Simulation summary

PBEsol gives Mg2TlAlCl8 (space group Cmmm) (at 1 GPa) a distance from chlorine to the furthest atom in its first coordination sphere of 2.496 Å and a (V − V0)/V0 of -8.688 %.

PBE gives In2GaAs3 (space group P3m1) a volume of 27.7 Å^3/atom.

PBE+D3(BJ) gives Cd3S2Se (space group C2, No. 5) (on the lattice of Hg3S2Se) an average nearest-neighbour interatomic distance of 2.613 Å and a ⟨d⟩ from the Cd site to its 2 NNs of 2.614 Å.

PBE gives LiRhIn2 (space group Fm-3m) a D(E) averaged from about 0.2 eV below to about 0.2 eV above EF of 0.386 states/eV per atom, a mean Fermi velocity ⟨vF⟩ of 8.768 10⁵ m/s, a G_Hill of 37.45 GPa, a Hill-averaged Young's modulus of 98.77 GPa, a C11 of 113.5 GPa and a C12 of 79.58 GPa.

AM05 gives Y2CdP2Br2 (space group R3m, No. 160) (remark: doubtful: it includes the strain energy of another functional's geometry) a formation energy per atom of -1.10 eV/atom.

HSE06 gives Mg2BVO6 (space group R3, No. 146) a calculated bandgap of 4.46 eV.

PBE gives zinc blende AlSb (-3% uniaxial strain along [111]) a volume of 29.7 Å^3/atom. When unstrained AlSb (F-43m) is measured, the volume is 28.86 Å³/atom (diffraction).

PBE gives alpha′-NaV2O5 a total magnetic moment per atom of 0.12 μB/atom.

PW91 predicts that ordered ScIn0.5Al0.5O3 (space group P-6m2, No. 187) (remark: doubtful: it includes the strain energy of another functional's geometry) has a formation energy per atom of -2.84 eV/atom.

PET-OMat-S+D3(BJ) (machine-learned potential) predicts that trigonal Te (-1.5% biaxial strain in the (0001) plane) (remark: without LO-TO splitting) has a maximum zone-center phonon frequency (no LO-TO splitting) of 134 cm^-1. Experiment gives unstrained Te (crystalline tellurium (helical chains), P3121) a highest zone-centre phonon of 144 cm⁻¹ (Raman spectroscopy).

PBE+D3(BJ) predicts that Hf2ZrS6 (space group C2/m, No. 12) (+1% biaxial strain in the (001) plane, other dimensions held) has a directionally averaged hole effective mass (harmonic mean) of 0.691 m_0, a strain energy of 2.096 meV atom⁻¹ and an average in-plane stress (tensile positive) of 1.641 GPa.

optB86b-vdW predicts that ordered Zr0.5Ti0.5Si2 (space group F222, No. 22) (+1.6% biaxial strain in the (010) plane, other dimensions held) has a calculated bandgap of 0.00 eV.

PBEsol predicts that Li2MnCl4 (space group Cmmm) (on the lattice of Li2CoCl4) has a calculated bandgap of 1.34 eV.

RPBE predicts that MgAlCH (space group P4/mmm, No. 123) (+1.5% uniaxial strain along [110], other dimensions held) has a D(E) averaged from about 0.2 eV below to about 0.2 eV above EF of 0.114 states/eV per atom, a strain energy of 1.404 meV atom⁻¹ and a uniaxial stress (tension positive) of 2.861 GPa.

PBEsol predicts that ordered Hf0.5Zr0.5GeO4 (space group C2/m, No. 12) (+1% uniaxial strain along [010]) has a calculated lowest direct band-gap energy E_dir of 1.286 eV.

PBE gives Ru2FeBi (space group Fm-3m, No. 225) a Debye temperature from elastic wave velocities of 292.9 K.